Calculated properties

According to DFT-r2SCAN, HfZrNb2N4 (No. 25) (under biaxial strain of +2% in the (001) plane) has a volume of 11.5 Å³/atom. At the DFT-PBEsol level, CoPtNi6Si8 (No. 6) (under an applied pressure of 5 GPa) shows a volume of 11.9 Å³/atom. At the DFT (LDA) level, HfPtSe3Te (No. 156) shows a density of states within about 0.2 eV of the Fermi level of 0.210 states/eV per atom. According to DFT-r2SCAN, ThCr2Si2-type BaCo2As2 (No. 139) has a net moment of 0.25 μB/atom. At the DFT-PBEsol level, Sn5S4Te (No. 87) shows an energy of formation of -0.39 eV/atom. At the DFT-PBE level, Hg4ZnTe5 (No. 119) (under biaxial strain of +1.5% in the (110) plane) shows a strain normal to the (110) plane of -1.959 %. At the DFT-PBEsol level, Ni3Fe (No. 139) (under biaxial strain of -1.2% in the (001) plane) shows a lattice constant a of 3.443 Å, a lattice constant c of 7.066 Å, a density of 9.197 g/cm³, a mean distance to the nearest neighbour of 2.434 Å, a shortest distance from Ni to its first shell of neighbours of 2.434 Å and a longest distance from Ni to its first shell of neighbours of 2.466 Å. According to DFT-PBE, Lu2CdS4 (No. 227) (under biaxial strain of -1.6% in the (001) plane) has an energy relative to the unstrained cell of 3.227 meV/atom and a mean in-plane stress, positive in tension of -1.249 GPa. At the DFT-r2SCAN level, MoTiCr2N4 (No. 10) (remark: doubtful: it includes the strain energy of another functional's geometry) shows an energy of formation of -0.91 eV/atom. According to DFT-PBEsol, Ta2TiVC4 (C2/m) (+2% uniaxial strain along [010], other dimensions held) has a density of states within about 0.2 eV of the Fermi level of 0.421 states/eV per atom, an energy relative to the unstrained cell of 7.210 meV/atom and a uniaxial stress, positive in tension of 11.26 GPa. At the HSE06@PBE level, CaSn3O4 (No. 8) shows a theoretical band gap of 1.64 eV. At the DFT-PBEsol level, BaCaHf2O6 (No. 225) shows a shear modulus (Hill average) of 105.3 GPa, a Young's modulus (Hill average) of 263.7 GPa, an elastic constant C11 of 370.3 GPa, an elastic constant C12 of 80.39 GPa and an elastic constant C44 of 84.90 GPa. At the MACE-MPA-0 (machine-learned potential) level, SrO (P63/mmc) (started as P63/mmc) shows a volume of 17.5 Å³/atom. As measured, SrO (Fm-3m) has a volume of 17.19 Å³/atom (298 K, diffraction). According to SevenNet-l3i5 (machine-learned potential), Cr5P4I4 (No. 156) (under biaxial strain of +3% in the (0001) plane) has an energy relative to the unstrained cell of 11.40 meV/atom and a mean in-plane stress, positive in tension of 2.542 GPa. At the DFT-PBEsol level, GeSi5C5Sn (No. 6) shows a shortest distance from Ge to its first shell of neighbours of 2.211 Å and a longest distance from Ge to its first shell of neighbours of 2.474 Å. At the DFT-PBEsol level, Cs2HgS2O6 (No. 166) shows an elastic constant C33 of 33.83 GPa, an elastic constant C44 of 9.79 GPa, a Poisson's ratio (Hill average) of 0.384, a longitudinal speed of sound in a polycrystal of 3.000 km/s, a transverse speed of sound in a polycrystal of 1.300 km/s and an elastic Debye temperature of 167.6 K.